Computed values

Fe2PCl, sheet, +1% uniaxial strain along a shortest lattice vector by LDA (VWN) (remark: doubtful: the cells may differ in a second way, such as a distortion that only some of them made, so their differences needn't come from the stated change) => near-Fermi-level density of states (DOS, window half-width ≈ 0.2 eV) 0.736 states/eV per atom, spin polarisation near the Fermi level -12.05 %, highest spin magnetic moment among all atomic sites 2.045 μ_B
Cs₃LuCl₃Br₃ (R3m, rhombohedral), at a pressure of 1.5 GPa by RPBE => calculated smallest valence-to-conduction band gap at the same k-point 4.931 eV
MgCdZnTe3 (P3m1), +1% biaxial strain in the (0001) plane by DFT-PBEsol => CBM effective mass 0.09 m₀
InGa₅P₆ (Cm, monoclinic) by PET-OMat-S+D3(BJ) (machine-learned potential) => ΘD (elastic) 387.2 K
InP by GFN1-xTB (tight binding) => volume 26.7 Å³/atom; vs measured: volume 25.27 Å³/atom (diffraction)
ScNi₅ (P6/mmm, hexagonal), +1.2% biaxial strain parallel to (101̄0) by SevenNet-0 (machine-learned potential) => volume 13.0 Å³/atom; vs measured: unstrained ScNi5 (P6/mmm): volume 12.34 Å³/atom (diffraction)
NaGdCu₂F₈ (I422, tetragonal) by PBE+U => net magnetic moment μ 0.75 μB/atom
anatase TiO2 (I41/amd), +1.2% biaxial strain in the (001) plane by DFT-PBE => hole eff. mass (directional harmonic avg.) 1.448 m₀, strain energy 2.637 meV/atom, direction-averaged in-plane stress σip (positive for tension) 3.158 GPa; vs measured: unstrained TiO2 (anatase, I41/amd): hole mass 0.8 m_e (298 K)
CoCuNi (P3m1) by MACE-MPA-0 (machine-learned potential) => volume 11.3 Å³/atom
ordered Hf₀.₅Zr₀.₅O₂ (R3̄m, rhombohedral), at a pressure of 4.5 GPa by DFT-PBEsol => CBM effective mass 0.81 m₀
SrYZnTaO₆ (F4̄3m, cubic) by DFT (r2SCAN) (remark: doubtful) => hole eff. mass (directional harmonic avg.) 0.707 m₀
BaTiO₃ (Amm2, orthorhombic), at a pressure of 10 GPa by WC => calculated smallest valence-to-conduction band gap at the same k-point 1.925 eV; vs measured: BaTiO3 (P4mm) at ambient pressure: smallest direct gap 3.05 eV (298 K, optical absorption)